Computed values

## FeGeO3 in P1
r2SCAN+U results
overpotential of oxygen evolution: 1.25 V
free energy of the step from OH to O: 2.48 eV
free energy of adsorbed OH: 0.23 eV

## Ir₃Cu₃S₈ in R3̄m
r2SCAN results
energy of formation: -0.42 eV/atom

## HfLiNaN₂ in P3m1
r2SCAN results
volume: 12.1 Å³/atom

## Al₂BiPbO₅F in P4/m
r2SCAN results
computed band gap: 2.10 eV

## SrYGaGeO6 in Pc, (010) surface
r2SCAN+rVV10 results
surface energy: 1.52 J/m2

## (404̄1) Dy₁₅AsO₂₄ surface in R3
r2SCAN results
surface energy: 1.01 J/m2

## Co₂MnNb in Fm3̄m
r2SCAN results
mean linear thermal expansion at 300 K in the full quasi-harmonic approximation by r2SCAN: 7.9 10⁻⁶/K
share of the positive part of the expansion at 300 K that modes with a negative Grüneisen parameter cancel, by r2SCAN: 0.00 %

## Al₂RhLi in P3̄m1
r2SCAN results
volume: 15.1 Å³/atom
experimental value: Al2RhLi (Fm-3m): volume = 13.35 Å³/atom (diffraction)

## Zr₇Cs₃BCl₂₀ in R3̄c, neutral vacant Cl site (Va_Cl)
r2SCAN+rVV10 results
change of the net moment by a vacancy: 1 μB

## MnCu₂SrN₂ in P4/nmm
r2SCAN results
density: 6.01 g/cm³
energy above competing phases: 168 meV/atom
cohesive energy: 4.12 eV/atom
states at Fermi level: 0.30 per eV per atom

## Zr₇PdSr₁₆O₃₂ in P2/m, treated as non-magnetic
r2SCAN0 results
volume: 15.0 Å³/atom

## WTa₇Si₁₆ in P222
r2SCAN results
energy of formation: -0.39 eV/atom

## Mg₁₁TlSe₈S₄ in P1
HSEsol results
computed band gap with spin-orbit coupling: 1.05 eV
density: 3.38 g/cm³
energy above competing phases: 81 meV/atom

## (010) MoZrO₅ surface in C2/c
r2SCAN results
surface energy: 0.53 J/m2

## AlTaCo₂ in P4/mmm
r2SCAN results
mean energy of a set of vacancies: 2.01 eV

## V₃Hf₂CsO₁₂ in P2₁3
HSE06 results
computed band gap: 4.68 eV

## Cu2ZnSiTe4 in Pmn21
r2SCAN+rVV10 results
density: 5.80 g/cm³
energy above competing phases: 13 meV/atom
cohesive energy: 3.30 eV/atom
experimental value: Cu2ZnSiTe4 (stannite, I-42m): density = 5.77 g/cm³ (300 K, X-ray)

## Sn₆SiO₈ in F4̄3m
HSE06 results
volume: 18.6 Å³/atom
experimental value: Sn6SiO8 (P63mc): volume = 18.77 Å³/atom (diffraction)

## (001) WTa₂TiP₄ surface in Pmm2
RPBE results
remark: on the Ti side of (001), next to Ti
barrier to splitting adsorbed N2 in RPBE: 1.05 eV
transition-state energy for splitting N2 in RPBE: -0.44 eV
energy of N2's fragments side by side in RPBE: -1.89 eV

## cadmium silicon arsenide in Pna2₁
r2SCAN results
net moment: 0.00 μB/atom

## WMgN₂ in P2₁/m
r2SCAN+rVV10 results
net moment: 0.00 μB/atom

## Rh₄₈CsTe₈ in P4mm
r2SCAN+rVV10 results
net moment: 0.00 μB/atom

## SnFeTh in F4̄3m
r2SCAN results
density: 9.25 g/cm³
energy above competing phases: 242 meV/atom
cohesive energy: 4.79 eV/atom

## PrNiSn3 in Cmmm, (131) surface, no spin
r2SCAN results
work function: 3.90 eV

## Zr₂LaN₃ in P3̄m1
r2SCAN results
density: 7.33 g/cm³
energy above competing phases: -7 meV/atom
cohesive energy: 6.78 eV/atom
states at Fermi level: 0.29 per eV per atom

## MnAgF₆ in P1̄
r2SCAN+U results
largest atomic moment: 2.46 μB
magnetisation: 0.23 T
lead of parallel spins over the best other order: -18 meV per magnetic atom

## PbBe₆Ge₅P₁₂ in C2
r2SCAN results
energy of formation: -0.29 eV/atom

## AgIn5V6O24 in P-1
r2SCAN+U results
density: 4.66 g/cm³
energy above competing phases: 24 meV/atom

## (116) ZnRh₂Fe surface in I4/mmm
r2SCAN results
surface energy: 2.25 J/m2

## Tl2HgCdInTa3O14 in C2/c
DD-RSH-CAM with spin-orbit coupling results
computed excess of the least direct gap over the band gap by DD-RSH-CAM: 0.02 eV

## Sn₃Zr₅N in P6₃/mcm
r2SCAN results
density: 7.67 g/cm³
energy above competing phases: -14 meV/atom
cohesive energy: 5.71 eV/atom
states at Fermi level: 0.50 per eV per atom

## (100) GaCu₂S₃ surface in Imm2
r2SCAN results
adsorption energy of whole H2O in r2SCAN: -0.59 eV